{"formula": "tetragonal intermetallic RuIn3", "sg": "P42/mnm", "xc": "PBE+D3", "longitudinal sound velocity [km s⁻¹]": 4.41, "transverse sound velocity vt [km s⁻¹]": 2.51, "Debye temperature TD [K]": 293, "lab value": "Debye temperature 258 K (single crystal, calorimetric, specific heat)"}
{"formula": "B2 TiRu", "sg": "Pm-3m", "xc": "PBE+D3", "E_form [eV atom⁻¹]": -0.77, "lab value": "formation enthalpy -154 kJ/mol (by calorimetry)"}
{"formula": "Sc5Si3", "sg": "P63/mcm", "xc": "r2SCAN+rVV10", "a [Å]": 7.874, "cell parameter along the c axis [Å]": 5.813, "lab value": "a = 7.861, c = 5.812 Å (Mn5Si3 type)"}
{"formula": "antifluorite lithium sulfide", "xc": "DFT (r2SCAN)", "calculated minimum vertical gap between the valence and conduction bands [eV]": 4.94}
{"formula": "zero-dimensional perovskite Cs4PbBr6", "sg": "R-3c", "xc": "r2SCAN+rVV10, harmonic", "remark": "without LO-TO splitting", "highest Γ-point phonon frequency [cm-1]": 126, "lab value": "Cs4PbBr6 (R-3c): highest zone-centre phonon 126 cm⁻¹ (film, Raman spectroscopy)"}
{"formula": "orthorhombic caesium sulfate (Cs2SO4)", "sg": "Pnma", "xc": "PBE0", "E_form [eV atom⁻¹]": -1.95, "lab value": "formation enthalpy -1443 kJ/mol (orthorhombic)"}
{"formula": "monoclinic KCu4AsS4", "sg": "P21", "xc": "revPBE+D3", "E_form [eV atom⁻¹]": -0.34}
{"formula": "antifluorite potassium selenide", "xc": "RPBE", "calculated band gap [eV]": 2.18}
{"formula": "monoclinic lanthanum phosphate (LaPO4)", "sg": "P21/c", "xc": "vdW-DF3-opt2", "K0 [GPa]": 115, "lab value": "bulk modulus 125 GPa (single crystal, high-pressure single-crystal X-ray diffraction)"}
{"formula": "B2 LaMg", "sg": "Pm-3m", "xc": "BLYP", "average volume per atom [Å³/atom]": 32.5, "lab value": "volume 31.29 Å³/atom (diffraction)"}
{"formula": "BaMgF4", "sg": "Cmc21", "xc": "hybrid DFT (HSE06)", "calculated minimum vertical gap between the valence and conduction bands [eV]": 9.23, "lab value": "optical gap 9.5 eV (absorption onset from transmission and excitation spectra)"}
{"formula": "W5B21", "sg": "P63/m", "xc": "vdW-DF3-opt2", "E_form [eV atom⁻¹]": -0.22}